Computed values

Formula & Symmetry & Functional & Remark & ΔHf [eV/atom] & expt. \\
\hline
HfZrTaNb2N5 & Imm2 & DFT (PBE) & - & -1.29 & - \\
SnMgSe2 & P-6m2 & DFT (r2SCAN) & doubtful: it includes the strain energy of another functional's geometry & -0.72 & - \\
TaVCN & P-6 & DFT (r2SCAN) & - & -0.70 & - \\
TaMoS3Se & P3m1 & PBE+D3(BJ) & - & -0.98 & - \\
ordered Na0.5Li0.5TaO3 & Cmmm & TPSS & doubtful: it includes the strain energy of another functional's geometry & -2.63 & - \\
ordered Sc0.5In0.5N & P-3m1 & MACE-MPA-0 (machine-learned potential) & - & -0.82 & - \\
KAgMnS2 & I-4m2 & DFT (PBE) & not the ground state; doubtful: it includes the strain energy of another functional's geometry & -0.61 & - \\
ScNbSi4 & I4/mmm & MACE-MPA-0 (machine-learned potential) & - & -0.19 & - \\
ZrAl2 (zirconium dialuminide) & Fd-3m & DFT (PBEsol) & - & -0.55 & ZrAl2 (C14 Laves, MgZn2 type (hP12), P63/mmc): formation enthalpy -168.9 kJ/mol (298 K, solution calorimetry in liquid Al) \\
SnMoS4 & P2/m & r2SCAN+rVV10 & doubtful: it includes the strain energy of another functional's geometry & -0.57 & - \\
WSeTe & P6_3mc & rev-vdW-DF2 & - & -0.27 & - \\
InNaO & P4/mmm & DFT (PBE) & - & -0.91 & - \\
ordered CsSrCl1.5I1.5 & P-4m2 & PET-OMAD-S (machine-learned potential) & - & -2.00 & - \\
Sc2CO & P-6m2 & SevenNet-l3i5 (machine-learned potential) & - & -1.80 & - \\
W2MoNbS8 & P3m1 & optB88-vdW & doubtful: it includes the strain energy of another functional's geometry & -1.03 & - \\
In2Ga3P2As3 & Imm2 & vdW-DF-cx & doubtful: it includes the strain energy of another functional's geometry & -0.26 & - \\